| Formula | Space group | Functional | Remark | Average volume per atom [Å3/atom] | expt. |
|---|---|---|---|---|---|
| cubic Cs2F6KMn | - | r2SCAN+U | - | 18.5 | - |
| BaGa4Se7 (BGSe) | Pc, monoclinic | AM05 | - | 26.6 | volume 26.01 Å³/atom (93 K, diffraction) |
| γ-germanium nitride | Fd-3m, cubic | AM05 | - | 9.9 | - |
| Ba2InSmTe5 | Cmc21, orthorhombic | optB88-vdW | - | 37.0 | volume 35.76 Å³/atom (153 K, diffraction) |
| Li2WO4 | R-3 | r2SCANh | - | 13.4 | volume 13.61 Å³/atom (diffraction) |
| AgRb2S4V | Fddd, orthorhombic | vdW-DF2 | - | 30.3 | volume 28.16 Å³/atom (diffraction) |
| ottemannite tin sesquisulfide | Pnma, orthorhombic | rVV10 | - | 24.5 | volume 23.28 Å³/atom (diffraction) |
| CdI2-type titanium dichloride | - | HSE06+D3 | it relaxed far from the starting structure | 21.5 | - |